Computed values

crystal & space group & case & method & remark & result & measured \\
\hline
orthorhombic ZrAsSe & Immm & neutral selenium vacancy defect, selenium chemical potential at its upper limit & r2SCAN & - & defect formation energy 2.7 eV & - \\
monoclinic FeMnB(20$\bar{1}$) surface & C2/m & - & r2SCAN & - & E$_{vac}$ − E$_{F}$ 4.6 eV & - \\
Sr3Al2P4 & C2/c & - & an estimate of Ce³⁺'s light (r2SCAN+U ΔSCF and a learned potential's force constants, scaled to measurement) & - & predicted energy of the 5d–4f luminescence of Ce³⁺ 1.86 eV & - \\
tetragonal Nb$_{7}$Ti(114) surface & I4/mmm & - & r2SCAN & - & E$_{vac}$ − E$_{F}$ 4.6 eV & - \\
orthorhombic ZrPbO$_{3}$ & - & hydrogen in an interstitial position & r2SCAN & may include the filling of a band & binding energy of an extra hydrogen atom to the host lattice -2.00 eV & - \\
hexagonal Ru$_{3}$Tc(10$\bar{1}$2) surface & P6$_{3}$/mmc & - & r2SCAN & - & surface energy γ 3.2 J/m^2 & - \\
orthorhombic CuIrB(010) surface & Fdd2 & - & r2SCAN & - & E$_{vac}$ − E$_{F}$ 5.2 eV & - \\
monoclinic Ta$_{5}$ZrC$_{5}$ & Cm & - & r2SCAN & - & ρ 12.96 g/cm^3; energy above the lowest-energy combination of other phases -4 meV per atom; atomization energy per atom 8.38 eV per atom; density of states at the Fermi level 0.29 per eV per atom & - \\
monoclinic CeTl$_{5}$S$_{4}$ & C2/m & - & r2SCAN & - & formation enthalpy -0.9 eV per atom & - \\
monoclinic Nb$_{8}$Ga$_{7}$InO$_{32}$ & Cm & - & r2SCANh & - & net magnetization 0.0 μB per atom & - \\
tetragonal BiLaOSe$_{2}$(001) surface & P4/nmm & - & r2SCAN+rVV10 & - & electron affinity E$_{ea}$ calculated with a semilocal XC functional 4.73 eV; semilocal ionization energy 5.61 eV & - \\
LiNiSbO4 & Imma, No. 74 & - & HSE06 & - & net magnetization 0.0 μB per atom & - \\
tetragonal Cu$_{4}$Si & I4/m & sulfur in an interstitial position & r2SCAN & - & partial atomic volume of a single added S atom 25.9 Å³; net cell magnetic moment change ΔM for one added S atom 0.00 Bohr magnetons & - \\
antiperovskite InSc$_{3}$N & - & temperature: 1200 & PET-MAD, by classical dynamics & - & mean linear thermal expansion coefficient from 300 to 1200 K by molecular dynamics with a universal interatomic potential 14.1 ×10⁻⁶ K⁻¹ & - \\
hexagonal Nb$_{2}$MgBa$_{3}$O$_{9}$ & P6$_{3}$/mmc & - & HSE06 & - & computed bandgap energy 4.6 eV & - \\
tetragonal GaSrN(110) surface & P4/nmm & - & r2SCAN & - & surface energy γ 0.5 J/m^2 & - \\
orthorhombic Al$_{2}$Pd$_{3}$La$_{2}$ & Cmcm & - & r2SCAN & - & cell volume per atom 21 A^3/atom & - \\
orthorhombic NiTa$_{2}$Se$_{5}$ & - & - & r2SCAN+rVV10 & - & interlayer sliding barrier 2.96 meV/Å^2; sliding energy barrier (higher value if there are two interlayer gaps) 2.96 meV/Å^2 & - \\
Fe2TeO6 & P42/mnm & - & r2SCAN+U & - & maximum local magnetic moment 4.02 Bohr magnetons; magnetic polarization J 0.00 T; energy gain of the FM state over the most stable alternative spin configuration -85 meV per magnetic atom & ordered moment = 4.35 μB (for Fe, roughly, at 3 K, by neutron diffraction, on a polycrystal) \\
monoclinic SnCdCu$_{2}$Se$_{3}$S & Cm & carbon in an interstitial position & the study of a defect (r2SCAN, against HSE06's band edges) & - & defect formation energy E$_{f}$ (E$_{F}$ at midgap, most favorable chemical potentials) 3.71 eV; energy to form the interstitial from its elemental reservoir at a mid-gap Fermi level 3.71 eV & - \\
rhombohedral Zr$_{3}$N$_{2}$(11$\bar{2}$0) surface & R$\bar{3}$c & - & r2SCAN & - & surface energy γ 2.4 J/m^2 & - \\
triclinic Zr$_{7}$CeSr$_{8}$O$_{24}$(02$\bar{1}$) surface & P$\bar{1}$ & - & r2SCAN & - & surface energy γ 1.2 J/m^2 & - \\
Ba2SiTe4 & P21/m & interstitial Co & the study of a defect (r2SCAN+rVV10, against HSE06's band edges) & - & defect formation energy E$_{f}$ (E$_{F}$ at midgap, most favorable chemical potentials) 1.86 eV; energy to form the interstitial from its elemental reservoir at a mid-gap Fermi level 1.19 eV & - \\
triclinic Ta$_{4}$Ge$_{4}$P & P1 & spin-restricted & r2SCAN & - & cell volume per atom 17 A^3/atom & - \\